Computed values

With PET-OMAD-S (machine-learned potential), we obtain for W2ZrTaC4 [P2/m] (remark: without LO-TO splitting) a highest zone-center phonon of 721 cm⁻¹.

Calculations on TiCo2Ag2Se6 [P-31m] with MACE-MPA-0 (machine-learned potential) (remark: without LO-TO splitting) yield a highest zone-center phonon of 210 cm⁻¹.

Calculations on Ga2CoIr2FeZr2 [P-4m2] with GGA-PBEsol (remark: without LO-TO splitting) yield a highest zone-center phonon of 262 cm⁻¹.

With PET-MAD-S 1.6 (machine-learned potential), we obtain for PbHfSc [P4/nmm] (remark: without LO-TO splitting) a highest zone-center phonon of 187 cm⁻¹.

With PBEsol+D3(BJ)-ATM, we obtain for CO2 [P4_2/mnm] (at 1 gigapascals) (remark: without LO-TO splitting) a highest zone-center phonon of 2343 cm⁻¹. When CO2 (alpha-CO2 (cubic), Pa-3) is measured, the highest zone-centre phonon is 2344 cm⁻¹ (film, 65 K, infrared transmission spectroscopy).

With PET-OMat-S (machine-learned potential), we obtain for AuNi2Te6 [P-31m] (remark: without LO-TO splitting) a highest zone-center phonon of 205 cm⁻¹.

Calculations on Fe2NbMn3 [P4/mmm] with SevenNet-0 (machine-learned potential) (remark: doubtful: it relaxed to a cell whose proportions differ from the given one's by over 8%; without LO-TO splitting) yield a highest zone-center phonon of 257 cm⁻¹.

Calculations on WLuF6 [Fm-3m] with PET-MAD-S 1.6 (machine-learned potential) (remark: without LO-TO splitting) yield a highest zone-center phonon of 597 cm⁻¹.